DFT results

scandium aluminum oxide (Sc₆Al₂O) (Fm-3m)
functional: HSE03
bulk elastic modulus: 83 GPa

Hf₂N₂O (I4/mmm)
functional: r2SCAN meta-GGA
theoretical bandgap: 2.4 eV

yttrium palladium germanide (Y₂Pd₂Ge) (Immm)
functional: DFT (PBEsol)
near-Fermi-level density of states (DOS, window half-width ≈ 0.2 eV): 0.663 states/eV per atom
VRH shear modulus G: 32.08 GPa
Young's modulus (Voigt–Reuss–Hill average): 87.72 GPa
direction-averaged Drude plasma frequency: 3.681 eV
orientationally averaged ρλ figure of merit: 16.14 10⁻¹⁶ Ω m²
ν_VRH: 0.367

ordered Hg₀.₄Cd₀.₆S₀.₈Se₀.₂ (R3m)
functional: HSE06 hybrid DFT
remark: doubtful: it includes the strain energy of another functional's geometry
formation enthalpy: -0.5 eV per atom

ordered Ga₀.₆Al₀.₄P₀.₄Sb₀.₆ (R3m), ε_biax = -0.5% in the (0001) plane
functional: HSE06 hybrid DFT
lattice parameter a: 4.128 angstrom
unit-cell edge length c: 51.15 angstrom
density: 4.556 g/cc
average nearest-neighbour interatomic distance: 2.479 angstrom
d_min(P–first shell): 2.376 angstrom
distance from P to its farthest first-shell neighbor: 2.477 angstrom

In3B2As4Sb (R3m)
functional: LAK
remark: doubtful
near-Fermi-level density of states (DOS, window half-width ≈ 0.2 eV): 0.043 states/eV per atom

Ca4SeTe3 (Cmmm), +3% uniaxial strain along [010], other dimensions held
functional: r2SCAN meta-GGA
average nearest-neighbour interatomic distance: 3.120 angstrom
d_min(Te–first shell): 3.137 angstrom
distance from Te to its farthest first-shell neighbor: 3.294 angstrom

Ti₅CN₄ (P-6m2)
functional: PBEsol+DMFT
max. long-lived d moment (PM state): 0.221 Bohr magnetons
largest instantaneous d-electron local moment: 1.475 Bohr magnetons
quasi-particle mass in units of the bare band mass: 1.255

hafnium tin zirconium nitride (HfSn₃Zr₄N₂) (Fmmm)
functional: r2SCAN meta-GGA
volume per atom: 19 Å3/atom

GaAl₂SbP₂ (Cm)
functional: MGGAC
remark: doubtful
hole effective mass (harmonic mean over directions): 0.429 m_0

antiperovskite Li₃TeH
functional: HSE12
theoretical bandgap: 3.9 eV

gallium bismuth antimonide (Ga₂BiSb) (P-4m2)
functional: PET-OMAD-S (machine-learned potential)
polycrystalline transverse sound velocity: 1.800 km/s
θD from elastic constants: 192.3 K

barium yttrium copper germanide (BaYCu₂Ge₂) (P-3m1)
functional: DFT (PBEsol)
theoretical bandgap: 0.0 eV

CoPt (R-3m), on the lattice of RhPt
functional: DFT (PBEsol)
lowest zone-center optical phonon frequency (negative if imaginary): 42.28 cm-1

CsCN (Pmmn)
functional: PET-MAD-S 1.6+D3(BJ) (machine-learned potential)
volume per atom: 30 Å3/atom

molybdenum telluride (MoTe₂) (P6₃mc)
functional: DFT-LDA
theoretical bandgap: 0.8 eV
measured: MoTe2 (2H, P63/mmc): band gap = 0.88 eV (300 K, infrared measurement at ambient conditions)